DFT results

BeAu$_{2}$Br$_{4}$ in I$\bar{4}$2m
functional: PBEsol
enthalpy of formation: -0.42 eV per atom

InAl$_{2}$SbAs$_{2}$ in Immm
functional: LDA
enthalpy of formation: -0.10 eV per atom

CaZn$_{3}$O$_{4}$ in R3m
functional: r²SCAN
enthalpy of formation: -1.90 eV per atom

MgTiAgIn in P4mm
functional: vdW-DF
enthalpy of formation: -0.05 eV per atom

In$_{3}$Ga$_{2}$P$_{5}$ in I$\bar{4}$m2
functional: PBEsol
enthalpy of formation: -0.26 eV per atom

ZrTiN$_{2}$ in P$\bar{6}$
functional: HSE06
remark: doubtful: it includes the strain energy of another functional's geometry
enthalpy of formation: -1.44 eV per atom

lanthanum aluminum germanide in P$\bar{6}$m2
functional: LDA
enthalpy of formation: -0.74 eV per atom

Hg$_{2}$Cd$_{2}$Se$_{3}$Te in Pm
functional: PBEsol
enthalpy of formation: -0.34 eV per atom

Sr2Cu2CoO2S2 in I4/mmm
functional: PBEsol
enthalpy of formation: -1.40 eV per atom

ZrSc$_{2}$Al$_{9}$ in P$\bar{3}$m1
functional: PET-OMAD-S (machine-learned potential)
enthalpy of formation: -0.48 eV per atom

In$_{3}$Al$_{3}$As$_{2}$N$_{3}$Sb in Cm
functional: HSE06
remark: doubtful: it includes the strain energy of another functional's geometry
enthalpy of formation: -0.22 eV per atom

HfSi$_{4}$C$_{3}$Ge$_{2}$ in Cm
functional: PBEsol
enthalpy of formation: 0.15 eV per atom

Al8Sb5As3 in R3
functional: LDA
remark: doubtful: it includes the strain energy of another functional's geometry
enthalpy of formation: -0.16 eV per atom

BaCuGe3 in I4mm
functional: LAK
remark: doubtful: it includes the strain energy of another functional's geometry
enthalpy of formation: -0.25 eV per atom

CrGaNbVO$_{8}$ in Cm
functional: TPSS
remark: doubtful: it includes the strain energy of another functional's geometry
enthalpy of formation: -2.10 eV per atom

Ga$_{5}$PBi$_{3}$Sb in Imm2
functional: PBEsol
enthalpy of formation: -0.01 eV per atom

LuY$_{2}$Cu in P4/mmm
functional: SevenNet-0 (machine-learned potential)
enthalpy of formation: -0.12 eV per atom

CaLaPdAu in Amm2
functional: OFR2
remark: doubtful: it includes the strain energy of another functional's geometry
enthalpy of formation: -0.80 eV per atom

stannite AZTS
functional: LDA
enthalpy of formation: -0.43 eV per atom

Cs$_{2}$TlInTe$_{2}$ in Pm
functional: HSE06
enthalpy of formation: -0.71 eV per atom

MgZrPd$_{2}$ in Fm$\bar{3}$m
functional: PBEsol
enthalpy of formation: -0.69 eV per atom

Li$_{2}$BaCaSb$_{2}$ in P$\bar{3}$m1
functional: RPA@r2SCAN
enthalpy of formation: -1.10 eV per atom

Ca$_{2}$PtSn in P4/mmm
functional: BLYP
remark: doubtful: it includes the strain energy of another functional's geometry
enthalpy of formation: -0.87 eV per atom

silver indium ditelluride in I$\bar{4}$2m
functional: PET-MAD-S 1.6+D3(BJ) (machine-learned potential)
enthalpy of formation: -0.27 eV per atom
experiment: AgInTe2 (I-42d): formation enthalpy -115 kJ/mol (at 298 K, by electromotive force measurements)

LaAuInGa$_{2}$ in Imm2
functional: HSE06
enthalpy of formation: -0.68 eV per atom

SrSiTeO$_{6}$ in P$\bar{6}$c2
functional: PBEsol
enthalpy of formation: -2.22 eV per atom

CdGaAsS in R3m
functional: PBEsol
enthalpy of formation: -0.47 eV per atom

HfTa$_{3}$Si$_{2}$ in Fmm2
functional: r2SCAN+SOC
enthalpy of formation: -0.65 eV per atom

Na$_{2}$AuBr in Fm$\bar{3}$m
functional: PET-MAD-S 1.6 (machine-learned potential)
enthalpy of formation: -0.90 eV per atom

Ba$_{2}$InSn$_{3}$ in Cm
functional: rev-vdW-DF2
remark: doubtful: it includes the strain energy of another functional's geometry
enthalpy of formation: -0.59 eV per atom

BaZn2Al3 in P6/mmm
functional: HSE06
remark: doubtful: it includes the strain energy of another functional's geometry
enthalpy of formation: -0.21 eV per atom

TiTaNi$_{2}$Al$_{4}$ in Pmm2
functional: r²SCAN
enthalpy of formation: -0.32 eV per atom